DFT results

In2GaAlS5O [No. 8], -3.6% strain along the [010] axis, no transverse cell relaxation
functional: DFT (PBEsol)
energy relative to the unstrained cell: 11.77 meV/atom
uniaxial stress, positive in tension: -5.596 GPa

SrPbSn2O6 [P4/mmm]
functional: MACE-MPA-0 (machine-learned potential)
elastic constant C44: 76.47 GPa
Poisson's ratio (Hill average): 0.256
longitudinal speed of sound in a polycrystal: 5.766 km/s
transverse speed of sound in a polycrystal: 3.300 km/s
elastic Debye temperature: 454.1 K

PdNi [No. 187], +0.75% biaxial strain parallel to (10-10)
functional: SCAN
remark: doubtful: the cells may be in different spin or electronic states, so their differences needn't come from the stated change
net moment: 0.6 μB/atom

antifluorite magnesium germanide [No. 225], P = 1 GPa
functional: r2SCAN meta-GGA
lattice constant a: 6.316 Å
density: 3.196 g/cm³
mean distance to the nearest neighbour: 2.735 Å
shortest distance from Mg to its first shell of neighbours: 2.735 Å
longest distance from Mg to its first shell of neighbours: 2.735 Å
change in volume: -1.819 %
experiment: Mg2Ge (Fm-3m) at ambient pressure: a = 6.378 Å (300 K); Mg2Ge (antifluorite, Fm-3m) at ambient pressure: density 3.08 g/cm³

Ba2MnCrO6 [No. 123]
functional: MACE-MPA-0 (machine-learned potential)
shear modulus (Hill average): 68.87 GPa
Young's modulus (Hill average): 170.5 GPa
elastic constant C11: 208.9 GPa
elastic constant C12: 83.13 GPa
elastic constant C13: 73.62 GPa
elastic constant C33: 128.8 GPa

BaSnO2 [No. 129]
functional: vdW-DF-C09
lowest optical phonon at the zone centre (negative if imaginary): -130.5 cm⁻¹

ordered Sc0.5In0.5N [No. 166], -0.75% biaxial strain parallel to (0001)
functional: DFT (PBEsol)
volume: 12 Å³/atom

Fe (iron) [No. 229]
functional: EAM (force field)
shear modulus (Hill average): 80.37 GPa
Young's modulus (Hill average): 207.7 GPa
elastic constant C11: 227.7 GPa
elastic constant C12: 135.7 GPa
elastic constant C44: 116.8 GPa
experiment: shear modulus 81.4 GPa (α), Young's modulus 211.4 GPa (293 K, soft), C11 237 GPa (bcc, 250 K), C12 141 GPa (α, bcc, single crystal, 298 K), C44 116 GPa (α (ferrite), single crystal)

Ni3Pt [No. 187]
functional: DFT (PBE)
calculated band gap: 0.0 eV

GeSc2Se2Te2 [No. 160], +2% biaxial strain parallel to (0001)
functional: DFT-LDA
calculated band gap: 0.0 eV

MgO (magnesium oxide) [No. 225]
functional: PBE+U
shear modulus (Hill average): 118.5 GPa
Young's modulus (Hill average): 281.8 GPa
elastic constant C11: 272.4 GPa
elastic constant C12: 90.54 GPa
elastic constant C44: 141.4 GPa
experiment: shear modulus 130 GPa (periclase, 298 K), Young's modulus 300 GPa (298 K), C11 297.1 GPa (rock salt, single crystal, 293 K), C12 95.4 GPa (rocksalt, single crystal, Brillouin scattering), C44 155 GPa (rocksalt (cubic periclase), single crystal, 300 K, Brillouin light scattering)

TaNbFe4Al2 [No. 166]
functional: DFT (PBE)
volume: 13 Å³/atom

PbSi4C5 [No. 160], +2.4% biaxial strain parallel to (0001), zero out-of-plane strain
functional: GFN1-xTB (tight binding)
hole mass (harmonic mean over directions): 1.465 m_e
energy relative to the unstrained cell: 19.32 meV/atom
mean in-plane stress, positive in tension: 9.912 GPa

ordered InP0.5Sb0.5 [No. 123]
functional: PET-MAD-S 1.6 (machine-learned potential)
volume: 25 Å³/atom

RuRh [No. 5], P = 4 GPa
functional: AM05
volume: 13 Å³/atom

WPt2Si3 [No. 26]
functional: PET-OMat-S (machine-learned potential)
lowest optical phonon at the zone centre (negative if imaginary): 46.44 cm⁻¹